Calculated properties

Al4N7Y3 in C2/m, #12 by GGA-PBEsol => CBM effective mass 0.35 mₑ
ordered TlCl0.5Br0.5 in P4/mmm, #123 by HSE06@PBE => theoretical minimum direct band gap 2.698 eV
scandium monotelluride in Fm-3m, #225 by r2SCAN meta-GGA => atomic volume 25.6 Å³ per atom; vs expt.: ScTe (P63/mmc): volume = 24.71 Å³/atom (293 K, diffraction)
ordered Mg0.5Zn0.5O in P-4m2, #115, ε_biax = -2% in the (001) plane by SevenNet-l3i5+D3(BJ) (machine-learned potential) => E(ε) − E(0) 2.905 meV per atom, average in-plane stress (σxx + σyy)/2 (tensile > 0) -1.997 GPa
Nb2Se7TeW2 in Pm, #6, ε_biax = -3% in the (001) plane by GGA-PBE (remark: doubtful: the cell's symmetry or starting geometry may have kept it from a lower structure) => average DOS within approximately ±0.4 eV of the Fermi level 0.494 states/eV per atom
Ag2Cu2Al in R3m, -1.6% biaxial strain in the (0001) plane by PET-OMAD-S (machine-learned potential) => E(ε) − E(0) 4.164 meV per atom, average in-plane stress (σxx + σyy)/2 (tensile > 0) -3.154 GPa
rock-salt InAs in Fm-3m by GGA-PBEsol (remark: without LO-TO splitting) => ω_max(Γ) 124 cm^-1; vs expt.: InAs (F-43m): highest zone-centre phonon = 221.8 cm⁻¹ (polycrystal, 295 K, micro-Raman)
Ba2O6TiZr in Fm-3m, #225, +1.5% uniaxial deformation along [110] by GGA-PBEsol (remark: doubtful) => hole eff. mass (directional harmonic avg.) 1.211 mₑ
HfNb2O9Pb3 in P4/mmm, #123, using the Pb3HfTi2O9 cell parameters by GGA-PBE => average DOS within approximately ±0.4 eV of the Fermi level 0.281 states/eV per atom
FeMnNi in P3m1, #156 by GGA-PBEsol => enthalpy of formation 0.02 eV atom⁻¹
alpha-caesium lead triiodide, at a pressure of 4 GPa by DFT-LDA => atomic volume 40.5 Å³ per atom; vs expt.: CsPbI3 (Pnma) at ambient pressure: volume = 47.46 Å³/atom (295 K, diffraction)
AgCl6Cs2Ga in P-3m1, #164, +0.8% uniaxial deformation along [0001] by SCAN (remark: doubtful) => hole eff. mass (directional harmonic avg.) 5.006 mₑ
Ge2PBr, sheet by GGA-PBEsol (remark: without LO-TO splitting) => ω_max(Γ) 373 cm^-1
ordered W0.875Mo0.125 in P-4m2, #115, -1% uniaxial deformation along [110] by r2SCAN meta-GGA => average transverse strain 0.335 %
LuTbTe2 in R-3m, #166 by PET-OMat-S (machine-learned potential) => bulk elastic modulus 62 GPa
CoNiPd2Si2Sn2 in Pm, #6, using the Pd2CoNiGe2Si2 cell parameters by GGA-PBEsol => avg. NN distance rNN 2.329 Å, ⟨d⟩ from the Sn site to its 8 NNs 2.575 Å
CsCl-type MgY by r2SCAN meta-GGA => atomic volume 27.8 Å³ per atom; vs expt.: volume = 27.20 Å³/atom (diffraction)
Mg3Pb3S4Se2 in Cm by SevenNet-l3i5 (machine-learned potential) => Hill-averaged shear modulus GH 24.31 GPa, E_Hill 62.37 GPa, ν_VRH 0.283, longitudinal wave velocity of the polycrystalline aggregate 3.743 km/s, transverse elastic wave velocity in the polycrystal 2.059 km/s, Debye temperature ΘD from the average sound velocity 238.0 K
CrMnSe2 in Imm2, #44, using the CrMnTe2 cell parameters by DFT-LDA => average DOS within approximately ±0.2 eV of the Fermi level 0.643 states/eV per atom, near-EF spin polarization 24.98 %, maximum atom-resolved spin moment 4.054 μ_B
NaO2W in R-3m, #166 by r2SCAN meta-GGA => average DOS within approximately ±0.2 eV of the Fermi level 0.214 states/eV per atom, average electron speed at the Fermi level 7.433 10⁵ m/s
ordered GaP0.75As0.25 in Pm, #6 by GGA-PBEsol => transverse elastic wave velocity in the polycrystal 3.338 km/s, Debye temperature ΘD from the average sound velocity 401.6 K
CoNiPdRu in Pmmm, #47 by GGA-PBE => density 10.40 g/cm3, avg. NN distance rNN 2.586 Å, lattice constant a 3.539 Å, lattice constant b 3.770 Å, lattice parameter c 3.889 Å, ⟨d⟩ from the Ru site to its 12 NNs 2.641 Å
AuNi2Sn in Fm-3m, #225 by DFT-LDA (remark: without LO-TO splitting) => ω_max(Γ) 204 cm^-1
PtNi3Ga4 in Cmmm by SevenNet-0 (machine-learned potential) (remark: doubtful: it relaxed to a cell whose proportions differ from the given one's by over 8%) => atomic volume 13.2 Å³ per atom